At the r2SCAN+rVV10 level, the (100) olivine-type Cd2GeO4 surface shows a surface energy of 1.0 J/m2.
According to HSE, CsPN2 (Cmce, orthorhombic) has a theoretical least direct gap of 4.30 eV.
According to r2SCAN+rVV10 with the gap of HSE06, with independent particles, wurtzite MgSe (P63mc, hexagonal) has a film's extinction coefficient k at 365 nm of 0.00 and a film's refractive index n at 365 nm of 2.36.
In experiments on Cs2MgH4 (Pnma), the volume is 23.59 Å³/atom (diffraction). At the r2SCAN+rVV10 level, Cs2MgH4 (Pnma) shows a volume of 22 Å³/atom.
Measurements on GaP (F-43m) find a volume of 20.24 Å³/atom (diffraction). According to HSE, wurtzite GaP (P63mc) has a volume of 20 Å³/atom.
At the r²SCAN level, Y4GeN3 (P63/mmc, hexagonal) shows a bulk modulus of 133 GPa.
At the r²SCAN level, Ir3Se8 (R-3, rhombohedral) shows a width of the hyperbolic range of photon energy of 0.10 eV, a chroma C* of 1, a lightness L* of 72, a redness a* of 0.00, a yellowness b* of -1 and a least plasma energy over polarisations of 1.38 eV.
At the r²SCAN level, Zr2CuSi2 (C2/m, monoclinic) shows a shear modulus of 98 GPa and a Young's modulus of 242 GPa.